Calculated properties

At the PBE+D3(BJ) level, W4S5Se3 [Cm] (Cm order with 35% unlike pairs) shows a volume of 18.3 Å³/atom.
According to DFT-LDA, CoNi2Ru [C2/m] has a volume of 10.8 Å³/atom.
At the MACE-MPA-0 (machine-learned potential) level, Pt [Fm-3m] shows a volume of 15.7 Å³/atom. Measurements on it find a volume of 15.09 Å³/atom (diffraction).
At the SevenNet-l3i5 (machine-learned potential) level, Mg2O2SSe [R3m] shows a volume of 15.6 Å³/atom.
At the GGA-PBEsol level, HfO8TiZr2 [C222] (biaxially strained by +2% in the (001) plane) shows a volume of 13.6 Å³/atom.
According to PET-MAD-S 1.6 (machine-learned potential), In4AsP3 [P-43m] has a volume of 26.4 Å³/atom.
At the MACE-MPA-0 (machine-learned potential) level, Al3AsBi3In [Cm] (biaxially strained by -2.4% in the (001) plane) shows a volume of 31.1 Å³/atom.
At the GFN1-xTB (tight binding) level, B2NP [Cm] (+1.2% strain applied along the [001] axis) shows a volume of 9.9 Å³/atom.
According to GGA-PBEsol, I3La5Si5 [C2/m] has a volume of 28.2 Å³/atom.
According to GGA-PBEsol, C2NbSi [P3m1] (+2.4% strain applied along the [0001] axis) has a volume of 12.2 Å³/atom.
According to GGA-PBE, Rb2ScAgBr6 [P4/mmm] (P4/mmm order with 33% unlike pairs) has a volume of 34.7 Å³/atom.
According to PBE+D3(BJ), Ga2PSb [P-4m2] (biaxially strained by +3% in the (001) plane) has a volume of 25.2 Å³/atom.
According to MACE-MPA-0 (machine-learned potential), α-quartz O2Si [P3_121] has a volume of 13.4 Å³/atom. As measured, O2Si (P3121) has a volume of 12.56 Å³/atom (diffraction).
At the SevenNet-l3i5 (machine-learned potential) level, Ba2FeO6Te [Fm-3m] shows a volume of 14.3 Å³/atom.
According to PET-OMat-S (machine-learned potential), As2HKO6 [P2_1/c] has a volume of 14.2 Å³/atom. Measurements on As2HKO6 (P21/c) find a volume of 13.29 Å³/atom (293 K, diffraction).
At the GGA-PBEsol level, karrooite (MgO5Ti2) (biaxially strained by +2% in the (100) plane) shows a volume of 11.6 Å³/atom. Experiment gives unstrained MgO5Ti2 (Cmcm) a volume of 11.37 Å³/atom (diffraction).
According to GGA-PBEsol, GeSiTiZr [Pmm2] (-1.5% strain applied along the [100] axis) has a volume of 16.4 Å³/atom.
At the DFT-LDA level, N2TiZr [C2/m] shows a volume of 10.5 Å³/atom.
At the PBE+D3(BJ) level, BiInSb2Te6 [Cm] (+2% strain applied along the [010] axis) shows a volume of 31.9 Å³/atom.
According to PET-MAD-S 1.6 (machine-learned potential), S3W [Pm-3m] has a volume of 25.3 Å³/atom.
According to GGA-PBEsol, O3PbTi [Pm-3m] (pressure: 8 GPa) has a volume of 11.6 Å³/atom. As measured, O3PbTi (P4mm) at ambient pressure has a volume of 12.66 Å³/atom (90 K, diffraction).
According to SevenNet-l3i5 (machine-learned potential), SiCO4 [C2] (at 5 GPa) has a volume of 12.0 Å³/atom.
At the SevenNet-l3i5 (machine-learned potential) level, tetragonal MgO6Sr2W (-1% strain applied along the [001] axis) shows a volume of 12.9 Å³/atom.
At the DFT-LDA level, LaNi2Ge2 [I4/mmm] shows a volume of 16.6 Å³/atom.
At the GGA-PBE level, CoNiSi2 [P2_1] shows a volume of 11.1 Å³/atom.
At the EAM (force field) level, fcc Pd shows a volume of 14.7 Å³/atom. In the lab, it shows a volume of 14.75 Å³/atom (diffraction).
According to SevenNet-l3i5 (machine-learned potential), Sn [Ia-3] has a volume of 32.5 Å³/atom. In experiments on Sn (I41/amd), the volume is 27.05 Å³/atom (diffraction).
According to GGA-PBEsol, natroxalate (CNaO2) (+0.5% strain applied along the [010] axis) has a volume of 11.9 Å³/atom. Experiment gives unstrained CNaO2 (P21/c) a volume of 11.71 Å³/atom (140 K, diffraction).
At the GGA-PBEsol level, H4K4NiPt [P4/mmm] (-1% strain applied along the [110] axis) shows a volume of 19.3 Å³/atom.
According to GFN1-xTB (tight binding), Bi2Te [P-3m1] (+1.5% biaxial strain in the (0001) plane) has a volume of 31.8 Å³/atom.
According to GGA-PBE, S4Se3Zn7 [R3m] (R3m ordered phase, 14% dissimilar pairs) has a volume of 21.5 Å³/atom.
At the GGA-PBEsol level, AgSi3 [P6_3/mmc] shows a volume of 15.6 Å³/atom.